DFT results

| formula | space group | case | method | remark | result | lab value |
|---|---|---|---|---|---|---|
| Zr$_2$CoSb | P2$_1$/m | - | r²SCAN | - | electronic DOS in a window of about ±0.2 eV centered on the Fermi energy 0.680 states/eV per atom; shear modulus (VRH average) 62.65 GPa; Young's modulus E in the Hill approximation 161.0 GPa; Hill-averaged Poisson ratio 0.285; polycrystalline longitudinal elastic wave velocity v$_l$ 5.226 km s⁻¹; transverse acoustic velocity v$_T$ in polycrystalline form 2.867 km s⁻¹ | - |
| Pt$_8$Al | I4/mmm | - | r²SCAN | - | calculated electronic band gap 0.00 eV | - |
| TlFeSe$_2$ | C2/m | - | r²SCAN | not the ground state; doubtful | lattice constant a 12.03 Å; cell parameter along the b axis 5.252 Å; c lattice constant 7.059 Å; mass density 7.080 g/cc; mean nearest-neighbour distance 2.464 Å; angle between the a and c axes of the conventional cell 118.3 ° | a = 11.973, b = 5.49, c = 7.111 Å (X-ray diffraction, on the paper's own axes) |
| Hf$_4$N | Cmce | at 7.5 GPa | r²SCAN | - | lattice constant a 6.287 Å; cell parameter along the b axis 11.05 Å; c lattice constant 5.052 Å; mass density 13.78 g/cc; mean nearest-neighbour distance 2.195 Å; min. N–1NN distance 2.188 Å | - |
| NpOSe | P4/nmm | +2.4% uniaxial strain along [100] | optB88-vdW+U | doubtful: the cells may be in different spin or electronic states, so their differences needn't come from the stated change | net magnetic moment μ 1.00 μB per atom | - |
| NpN | Fm-3m | - | r²SCAN | doubtful | polycrystalline longitudinal elastic wave velocity v$_l$ 4.200 km s⁻¹; transverse acoustic velocity v$_T$ in polycrystalline form 1.902 km s⁻¹; elastic Debye temperature θ$_D$ 257.7 K | - |
| orthorhombic Ti$_3$Sn | - | +2.25% shear strain between [100] and [010] | r²SCAN | - | electronic DOS in a window of about ±0.2 eV centered on the Fermi energy 0.905 states/eV per atom; E(ε) − E(0) 0.989 meV per atom; shear stress σ$_s$ 0.763 GPa | - |
| MgMn$_2$SSe$_2$ | Imm2 | on the lattice of MgZn2SSe2 | MACE-MPA-0 (machine-learned potential) | - | shear modulus (VRH average) 9.21 GPa; Young's modulus E in the Hill approximation 26.22 GPa; Hill-averaged Poisson ratio 0.423; polycrystalline longitudinal elastic wave velocity v$_l$ 4.276 km s⁻¹; transverse acoustic velocity v$_T$ in polycrystalline form 1.558 km s⁻¹; elastic Debye temperature θ$_D$ 183.5 K | - |
| MgNbOsAl | F-43m | - | GGA-PBEsol | - | formation energy -0.30 eV atom⁻¹ | - |
| 21R-carborundum | - | +6.75% shear strain between [1-100] and [11-20] | HSE | - | calculated electronic band gap 2.09 eV | unstrained SiC (21R, R3m): band gap = 2.86 eV (4.2 K, indirect, exciton gap (exciton binding energy not added)) |
| BaSrS2O8 | P-3m1 | - | DD-r2SCANH | - | calculated electronic band gap 9.23 eV | - |
| rhombohedral elemental sulfur | - | - | r2SCAN+D3(BJ) | without LO-TO splitting | highest-frequency Γ mode without LO–TO splitting 475 cm-1 | highest zone-centre phonon = 471 cm⁻¹ (183 K, Raman) |